DFT results

Q: What does SevenNet-l3i5 (machine-learned potential) give for LaAuSi in P63mc (remark: doubtful; without LO-TO splitting)?
A: The ω_max(Γ) is 263 1/cm.

Q: What does HSEsol give for Ti5Co6Cu in Immm?
A: The N(E) within ~0.4 eV of E_F is 0.390 states/eV per atom.

Task: estimate the SevenNet-0 (machine-learned potential) result for CuTmGe in P6₃mc (-1.2% [112̄0] uniaxial strain).
Answer: energy difference ΔE with respect to the unstrained lattice 0.729 meV/atom and uniaxial stress (+ tensile, − compressive) -1.082 GPa

Task: estimate the HSE result for ordered RbCd₀.₅Zn₀.₅F₃ in Fm3̄m.
Answer: CBM effective mass 0.45 m₀

Q: What does MVS give for titanite-type CaGe2O5 in C2/c (at 8 GPa)?
A: The CBM effective mass is 0.37 m₀.

Q: What does r²SCAN give for ScLuB₂O₆ in R3̄?
A: The atomic volume is 10.6 Å3/atom.

Task: estimate the PBEsol0 result for Ba₄AsTe₂Br in I4/mmm.
Answer: computed min. direct gap 2.112 eV

Q: What does r2SCAN+D3(BJ) give for In6TeSe2S3 in P3m1?
A: The atomic volume is 28.9 Å3/atom.

Task: estimate the HSE06+D3(BJ) result for C₂₈H₁₅N₅ in P1̄ (at p = 1 GPa).
Answer: atomic volume 9.6 Å3/atom
Experimentally, C28H15N5 (P-1) at ambient pressure has a volume of 10.91 Å³/atom (293 K, diffraction).

Task: estimate the HSE result for Si3GeC6 in Cm (+2.4% uniaxial strain along [100]).
Answer: computed min. direct gap 1.675 eV and optical transition energy (median) 7.908 eV

Q: What does r²SCAN give for AlPtLaGe in Cmcm?
A: The N(E) within ~0.2 eV of E_F is 0.580 states/eV per atom.

Task: estimate the GGA-PBEsol result for PtRb₂C₆N₆ in P3̄1m (remark: doubtful).
Answer: CBM effective mass 4.21 m₀

Q: What does DSH give for ULi₆O₆ in R3̄m (+3% (0001) biaxial strain)?
A: The computed min. direct gap is 6.464 eV.

Task: estimate the DFT-LDA result for Al₅CuIrTi in P3m1 (+3% (0001) biaxial strain).
Answer: N(E) within ~0.2 eV of E_F 0.543 states/eV per atom

Task: estimate the rSCAN result for K₃BSb₂ in C2/c (lattice parameters set to K₃BAs₂ values).
Answer: CBM effective mass 0.89 m₀

Task: estimate the SevenNet-l3i5+D3(BJ) (machine-learned potential) result for C₄H₉Cl₂F₃O₃PTeSb in P2₁/c.
Answer: atomic volume 13.1 Å3/atom

Q: What does GGA-PBEsol give for Sc4RhPt2Pd in R-3m?
A: The N(E) within ~0.2 eV of E_F is 0.607 states/eV per atom.

Task: estimate the DFT-LDA result for perovskite TaKO₃ (shear strain of +0.75% between the [110] and [001] directions).
Answer: energy difference ΔE with respect to the unstrained lattice 0.226 meV/atom and tangential stress 0.789 GPa

Task: estimate the r²SCAN result for BaCaNH in P63mc.
Answer: absorption edge at α = 10 μm⁻¹ 2.394 eV, optical reflectivity at a wavelength of 589 nm 24.43 %, refractive index at 589 nm 2.954, k (589 nm) 0.042, refractive index at 193 nm 1.548 and k (193 nm) 1.248

Q: What does GGA-PBEsol give for NiGaSe2 in Pmm2?
A: The atomic volume is 20.6 Å3/atom.

Q: What does PET-OMat-S (machine-learned potential) give for BeZn6S7 in R3m?
A: The atomic volume is 19.4 Å3/atom.

Q: What does PBEsol+SOC give for VSrF₆ in R3̄m?
A: The net magnetic moment μ is 0.12 μ_B/atom.

Task: estimate the N12-SX result for C10H2Cl2O2S2 in P21/c.
Answer: computed min. direct gap 1.525 eV

Q: What does r²SCAN give for Sn₂In₂Ag₅ in P3̄m1 (at p = 0.5 GPa) (remark: doubtful: the average over energy may be far from the value at the Fermi level itself, and can even change the other way)?
A: The N(E) within ~0.2 eV of E_F is 0.325 states/eV per atom.